Computed values

We ran MS-PBEl on Ag3Cu in P-6m2 and found that its atomic volume is 15.9 Å3/atom. In experiments on AgCaP (P-62m), the volume is 19.93 Å³/atom (diffraction). When AgCaP in P63/mmc is calculated with rMS-RPBEl, the atomic volume is 21.5 Å3/atom. When Sr2N2H in C2/c is calculated with HISS, the atomic volume is 17.7 Å3/atom. We ran HSE06 on AlZnNi3Ca in P2/m (-0.5% uniaxial deformation along [100]) and found that its atomic volume is 14.9 Å3/atom. When ScRuGe in P-62m is calculated with PBEsol, the atomic volume is 15.8 Å3/atom. When Sr3Ba3As4P2 in P-62m is calculated with PBEsol, the atomic volume is 31.5 Å3/atom. We ran HSE06 on PbZnAs2 in I-42d (under 2 GPa) and found that its atomic volume is 25.9 Å3/atom. We ran LDA on Cs2HgBr3Cl in Cm and found that its atomic volume is 35.3 Å3/atom.